cadmium mercury chloride CdHgCl$_4$ [C2/m, monoclinic]
functional: r2SCAN+D3(BJ)
remark: without LO-TO splitting
maximum zone-center phonon frequency (no LO-TO splitting): 226 cm-1

indium gallium phosphide In$_3$GaP$_4$ [P$\bar{4}$3m, cubic], under uniaxial strain of -2% in the [110] direction
functional: MACE-MPA-0+D3(BJ) (machine-learned potential)
remark: without LO-TO splitting
maximum zone-center phonon frequency (no LO-TO splitting): 333 cm-1

NaLaZr2O6 [P4/mmm]
functional: GGA-PBE
remark: without LO-TO splitting
maximum zone-center phonon frequency (no LO-TO splitting): 742 cm-1

lead tetrafluoride (PbF$_4$), sheet
functional: GGA-PBE
remark: without LO-TO splitting
maximum zone-center phonon frequency (no LO-TO splitting): 612 cm-1

GeSi$_3$ [P3m1, trigonal], -2% (10$\bar{1}$0) biaxial strain
functional: Tersoff (force field)
remark: without LO-TO splitting
maximum zone-center phonon frequency (no LO-TO splitting): 540 cm-1
experimental value: Si0.75Ge0.25 (diamond-type random alloy, Fd-3m): highest zone-centre phonon = 502 cm⁻¹ (film, 300 K, Raman scattering)

2H-gallium(III) arsenide, under uniaxial strain of -0.75% in the [0001] direction
functional: MACE-MPA-0+D3(BJ) (machine-learned potential)
remark: without LO-TO splitting
maximum zone-center phonon frequency (no LO-TO splitting): 257 cm-1
experimental value: GaAs (P63mc): highest zone-centre phonon = 267 cm⁻¹ (nanostructure, Raman scattering at room temperature)

wurtzite cadmium selenide [P6$_3$mc, hexagonal], +1.6% (11$\bar{2}$0) biaxial strain
functional: PBE+D3(BJ)
remark: without LO-TO splitting
maximum zone-center phonon frequency (no LO-TO splitting): 180 cm-1

hafnium mononitride (HfN) [Fm$\bar{3}$m, cubic], lattice fixed to that of TiN
functional: PET-MAD-S 1.6 (machine-learned potential)
remark: without LO-TO splitting
maximum zone-center phonon frequency (no LO-TO splitting): 676 cm-1